DFT results

We ran MACE-MPA-0 (machine-learned potential) on Ag9Ni in P-6m2 and found that its E_form is 0.08 eV atom⁻¹.
We ran DFT (LDA) on Sr2AlNbO6 in P4/mmm (remark: doubtful: it includes the strain energy of another functional's geometry) and found that its E_form is -3.57 eV atom⁻¹.
We ran SCAN on HfZrTi2O8 in Pm (remark: doubtful: it includes the strain energy of another functional's geometry) and found that its E_form is -3.58 eV atom⁻¹.
When Ti3W3C5 in Cm is calculated with optB88-vdW (remark: doubtful: it includes the strain energy of another functional's geometry), the E_form is -0.57 eV atom⁻¹.
When Hf2KO6Sc in P4/mmm is calculated with DFT (LDA) (remark: doubtful: it includes the strain energy of another functional's geometry), the E_form is -3.25 eV atom⁻¹.
We ran MACE-MPA-0 (machine-learned potential) on Al4NiPt in I422 and found that its E_form is -0.62 eV atom⁻¹.
We ran DFT-PBEsol on Hf2MgO5 in Cmcm and found that its E_form is -3.43 eV atom⁻¹.
As measured, F2Ge (P212121) has a formation enthalpy of -157.35 kcal/mol (298 K). When F2Ge in P212121 is calculated with PET-MAD-S 1.6 (machine-learned potential) (remark: doubtful: it includes the strain energy of another functional's geometry), the E_form is -2.18 eV atom⁻¹.
When Cu4In3ScO8 in C2/m is calculated with MACE-MPA-0+D3(BJ) (machine-learned potential), the E_form is -1.57 eV atom⁻¹.
When Si5Sn in P3m1 is calculated with PET-OMAD-S (machine-learned potential), the E_form is 0.10 eV atom⁻¹.
When AlSiTa6 in Pm-3 is calculated with SevenNet-l3i5 (machine-learned potential), the E_form is -0.20 eV atom⁻¹.
We ran SevenNet-0 (machine-learned potential) on Co2CuRu in C2/m (remark: not the ground state) and found that its E_form is 0.18 eV atom⁻¹.
When Si3Ti3W2 in P63/mcm is calculated with DFT-PBEsol, the E_form is -0.63 eV atom⁻¹.
In the lab, PtSb (P63/mmc) shows a formation enthalpy of -105 kJ/mol (298.15 K, direct synthesis calorimetry). We ran DFT-PBEsol on NiAs-type PtSb (started as P63/mmc) and found that its E_form is -0.42 eV atom⁻¹.
When Sn3S2Se in P-3m1 is calculated with DFT-PBE (remark: doubtful: it includes the strain energy of another functional's geometry), the E_form is -0.40 eV atom⁻¹.
Experimentally, HgS (P3121) has a formation enthalpy of -58.2 kJ/mol (298 K, red form). When NaCl-type HgS is calculated with DFT-r2SCAN, the E_form is -0.05 eV atom⁻¹.
We ran SevenNet-0 (machine-learned potential) on HfN3TaW in Imm2 (remark: doubtful: it relaxed to a cell whose proportions differ from the given one's by over 8%) and found that its E_form is -0.88 eV atom⁻¹.
We ran DFT-PBE on Mg2B in P42/mnm and found that its E_form is 0.38 eV atom⁻¹.
We ran PBE+D3(BJ) on PbSb2Sn in R3m and found that its E_form is 0.18 eV atom⁻¹.
When GeBi3SbS7 in P3m1 is calculated with optB86b-vdW (remark: doubtful: it includes the strain energy of another functional's geometry), the E_form is -0.43 eV atom⁻¹.
When O6PbSn2Sr in I-42m is calculated with DFT-PBE, the E_form is -1.77 eV atom⁻¹.
When AlO4Ta in Cmmm is calculated with DFT-PBE, the E_form is -2.89 eV atom⁻¹.
We ran PBE+U on Fe4Gd7Ge12In in P4/m and found that its E_form is -0.58 eV atom⁻¹.
We ran DFT-PBEsol on BaPtSi in P213 and found that its E_form is -0.95 eV atom⁻¹.
When Ba2CoNiTe4 in P4mm is calculated with DFT-PBE, the E_form is -0.88 eV atom⁻¹.
We ran DFT-PBEsol on Ge2O8SiSn in C2/m and found that its E_form is -1.99 eV atom⁻¹.
We ran SCAN on TaSi3C2Ge2 in P3m1 (remark: doubtful: it includes the strain energy of another functional's geometry) and found that its E_form is 0.16 eV atom⁻¹.
When AlIn4P5 in R3m is calculated with DFT-PBEsol, the E_form is -0.26 eV atom⁻¹.
We ran DFT-PBEsol on InN4Y3 in R-3m (remark: doubtful: it includes the strain energy of another functional's geometry) and found that its E_form is -1.38 eV atom⁻¹.
We ran DFT-PBE on RuPbGeTaO6 in F-43m and found that its E_form is -1.43 eV atom⁻¹.
We ran SevenNet-0 (machine-learned potential) on Cu2PtTi in F-43m and found that its E_form is -0.46 eV atom⁻¹.
As measured, CoSi (P213) has a formation enthalpy of -100 kJ/mol (298 K). When B20 CoSi in P213 is calculated with DFT (LDA), the E_form is -0.65 eV atom⁻¹.